First-principles data

Formula  Symmetry  Case  Theory  Result  experiment
LiNiInF₆  P4₂nm  -  r2SCAN+U  nearest-neighbour bond length d(Ni–F) 2.00 angstrom; nearest-neighbour bond length d(Li–F) 2.02 angstrom; nearest-neighbour bond length d(In–F) 2.08 angstrom  -
Zr₂IrPd  P2₁/m  193Ir Mössbauer parameters  r2SCAN  Ir isomer shift δ (vs. Ir metal) 2.31 mm/s  -
Li6NBr3  Ibca  -  r2SCAN  Pugh's ratio B/G 1.84; speed of longitudinal sound waves 4.08 km s⁻¹; transverse elastic wave velocity vt 2.29 km s⁻¹; average speed of sound 2.55 km s⁻¹; Debye temperature 287 K; minimum phonon thermal conductivity 0.69 W m⁻¹ K⁻¹  -
Ir₂O₂F₃  C2/c  -  r2SCAN  stiffness matrix element C44 106 GPa; stiffness matrix element C55 37.4 GPa; stiffness matrix element C66 54.3 GPa; stiffness matrix element C15 29.0 GPa; stiffness matrix element C25 -11.8 GPa; stiffness matrix element C35 -9.1 GPa  -
Sc₃Pt₃Zn  Cmcm  -  r2SCAN  density of states at the Fermi level with spin-orbit coupling 0.65 per eV per atom; cohesive energy Ec including the spin-orbit interaction 5.23 eV atom⁻¹  -
La4GaAsSe2  P2/m  -  r2SCAN+rVV10  stiffness matrix element C44 51.1 GPa; stiffness matrix element C55 53.0 GPa; stiffness matrix element C66 37.9 GPa; stiffness matrix element C15 -19.5 GPa; stiffness matrix element C25 22.6 GPa; stiffness matrix element C35 -0.2 GPa  -
SrCuCrTe₃  P2₁/m  -  r2SCAN+rVV10  nearest-neighbour spacing d(Cu–Cu) 2.61 angstrom; nearest-neighbour bond length d(Cu–Te) 2.63 angstrom; nearest-neighbour bond length d(Cr–Te) 2.74 angstrom; nearest-neighbour bond length d(Sr–Te) 3.31 angstrom  -
BiFeF₆  R3̄  -  r2SCAN+U  Pugh's ratio B/G 0.83; speed of longitudinal sound waves 2.76 km s⁻¹; transverse elastic wave velocity vt 1.88 km s⁻¹; average speed of sound 2.05 km s⁻¹; Debye temperature 246 K; minimum phonon thermal conductivity 0.59 W m⁻¹ K⁻¹  -
NiSO₄  Pnma  -  r2SCAN+U  valence-band separation Ev1 − Ev2 within the VBM spin channel 0.00 eV  -
Sr2AuGa5  Cmcm  -  r2SCAN  formation energy -0.55 eV atom⁻¹  -
Y2Ti2Fe15  R-3m  -  r2SCAN  average atomic basin volume of yttrium from Bader analysis 14.9 Å³; average atomic basin volume of titanium from Bader analysis 11.0 Å³; average atomic basin volume of iron from Bader analysis 14.5 Å³  -
Sr₃Pd₄Si₂  C2/m  -  r2SCAN  Pd 4d orbital occupancy per atom 9.5; centroid of the occupied Pd 4d PDOS (EF = 0) -3.25 eV; Si 3p orbital occupancy per atom 3.2; centroid of the occupied Si 3p PDOS (EF = 0) -2.88 eV  -
YCmO₄  R3̄m  -  r2SCAN  ΔEf with SOC -3.111 eV atom⁻¹; density of states at the Fermi level with spin-orbit coupling 0.63 per eV per atom  -
LiY₂AgTe₄  P2/m  -  r2SCAN+rVV10  average Li Bader charge 0.91 e; average Ag Bader charge 0.32 e; average Y Bader charge 1.86 e; average Te Bader charge -1.24 e  -
Cu₃Mn₂F₁₂·12H₂O  P1̄  -  r2SCAN+U  volume 8.6 Å³/atom  volume = 8.80 Å³/atom (diffraction)
SrBi2Ta2O9  I4/mmm  -  r2SCAN  ΔE(VB1–VB2) 0.00 eV  -